| compound | symmetry | system | theory | remark | result | experimental value |
|---|---|---|---|---|---|---|
| K3Cl2Br | P-6m2 | neutral Br interstitial, 24-atom cell | PBE | doubtful | total spin moment m$_{s}$ of the cell 0.333 μ_B; maximum site-projected spin moment 0.104 μ_B | - |
| In$_{5}$GaP$_{6}$ | P3m1, #156 | - | PBE | - | lattice parameter a 4.159 Å; c 20.39 Å | - |
| wurtzite MgO | P6$_{3}$mc, #186 | (11$\bar{2}$0) face, thickness t = 6.6 Å | HSE06 | - | computed VBM–CBM gap 4.56 eV | bulk MgO (Fm-3m): band gap 7.8 eV |
| HfGeO4 | P21/m | - | PBE | - | V/N 11.7 A^3/atom | HfGeO4 (I41/a): volume 10.34 Å³/atom (diffraction) |